the AlAs<sub>2</sub>Ga<sub>2</sub>P(010) surface [Imm2] (18.0 Å film) was studied in DFT (LDA) (remark: doubtful: it includes the strain energy of another functional's geometry), where its surface energy γ equals 0.81 J m-2.
A neutral missing Si atom (VSi) (next to 3 Ge and 1 Si) in Ge<sub>5</sub>Si<sub>2</sub> [P-1] (28-atom cell, Ge-rich) was studied in DFT-PBEsol, where its formation enthalpy equals 2.58 eV.
Within PBE0@PBE, the (010) surface of SnSi2Ge3 [Imm2] (12.1 Å film, hydrogen-capped) is found to have a theoretical band gap E<sub>g</sub> of 1.89 eV.
Substitutional Fe on the Ni site (FeNi) (next to 1 Au, 3 Cu, 6 Ni and 4 Sn) in AuCuNi<sub>4</sub>Sn<sub>2</sub> [R-3m] (6.25% Fe) was studied in DFT-PBEsol, where its density of states within about 0.4 eV of the Fermi energy equals 0.589 states/eV per atom, its spin polarisation near the Fermi level equals -11.54 %, its total spin moment m<sub>s</sub> of the cell equals 2.334 Bohr magnetons and its largest on-site spin moment equals 2.019 Bohr magnetons.
CdAg5In2 [I4/mmm] was studied in DFT (r2SCAN), where its volume equals 18.8 Å³ per atom.
A neutral Se vacancy (site 2 of 3) in In3GaSe3S [P3m1] (32-atom cell) was studied in DFT (LDA) (remark: doubtful), where its theoretical largest eigenvalue gap in the neighborhood of the Fermi level equals 0.255 eV.
Within PBEsol+D3(BJ), the MgSe<sub>2</sub>Zn(11-20) surface [R3m] (8.2 Å film) (remark: doubtful: it includes the strain energy of another functional's geometry) is found to have a surface energy γ of 0.66 J m-2.
Within AM05, a neutral In-on-Al antisite (InAl) (site 3 of 5) in Al<sub>5</sub>As<sub>5</sub>InP [Cm] (36-atom cell, from the pure elements) (remark: doubtful: it includes the strain energy of another functional's geometry) is found to have a formation enthalpy of 0.48 eV.
AsMgNa [P4/nmm] was studied in MACE-MPA-0 (machine-learned potential), where its volume equals 23.3 Å³ per atom. Measurements on it find a volume of 23.26 Å³/atom (diffraction).
Within rev-vdW-DF2, an ultrathin sheet of SSe<sub>3</sub>Zr<sub>2</sub> [Cm] (3 layers) (remark: doubtful) is found to have an electron affinity χ of 5.44 eV.
Substitutional Se on the Cl site (SeCl) (site 2 of 3) in AgCl<sub>5</sub>Na<sub>4</sub> [Immm] (1 in 15) was studied in PET-OMat-S+D3(BJ) (machine-learned potential), where its ΔE<sub>sub</sub> equals 2.67 eV.
In<sub>2</sub>PSb [P3m1] was studied in DFT-PBE, where its density of states within about 0.4 eV of the Fermi energy equals 0.061 states/eV per atom.